Simulation summary

Crystal  Symmetry  Case  Theory  Remark  Result  lab value
Ag3Ba2NiSi2  P3m1, #156  -  MACE-MPA-0 (machine-learned potential)  -  bulk modulus B_0 50 GPa  -
C3H6CrN2O6  P2_1/m, #11  -  r2SCAN+rVV10  -  shortest Cr–neighbor distance in the first coordination shell 1.561 Å; longest Cr–neighbour distance in the first coordination sphere 1.561 Å  -
C4H7I2NTe2  Cc, #9  uniaxial [001] strain of +1.2%  r²SCAN  -  V/N 17.8 Å³ per atom  -
Fe6InTa  P4/mmm, #123  -  SCAN+rVV10  -  DOS within ~0.2 eV of E_F 0.532 states/eV per atom; spin polarisation near the Fermi level -44.63 %; largest local spin magnetic moment μ_spin 2.376 Bohr magnetons  -
C21H12OTe2  P2/c, #13  -  r2SCAN+rVV10  -  hole eff. mass (directional harmonic avg.) 1.053 m₀  -
AlFeGe  Pnma, #62  -  WC  doubtful: it includes the strain energy of another functional's geometry  ΔE relative to P4/nmm 93.99 meV per atom  -
CeAu4ZnGa  P42/mmc  -  r²SCAN  -  DOS within ~0.4 eV of E_F 0.703 states/eV per atom; spin polarisation near the Fermi level 48.24 %; largest local spin magnetic moment μ_spin 0.882 Bohr magnetons  -
MgO4V2  I4_1/amd, #141  pressurized to 2.5 GPa  r²SCAN  -  V/N 10.4 Å³ per atom  MgO4V2 (Fd-3m) at ambient pressure: volume = 10.66 Å³/atom (diffraction)
AlMo8  I4/mmm, #139  -  r²SCAN  -  DOS within ~0.2 eV of E_F 0.532 states/eV per atom; Hill shear modulus 113.0 GPa; VRH-averaged elastic modulus E 294.3 GPa; C11 411.6 GPa; C12 160.6 GPa; C13 157.4 GPa  -
Fe5BiSe4  Immm  -  r²SCAN  not the ground state  ρ 7.041 g/cc; average nearest-neighbor distance 2.562 Å; cell parameter a 3.707 Å; b-axis length 5.369 Å; lattice parameter c 19.06 Å; Fe-site bond length averaged over the 6 nearest neighbours 2.676 Å  -
CsO2Y  P6_3/mmc, #194  pressurized to 10 GPa  r²SCAN  -  calculated direct band gap 3.650 eV  -
C5Nb2Ta2Ti  R3m, #160  pressurized to 4 GPa  r²SCAN  -  volumetric strain -1.256 %  -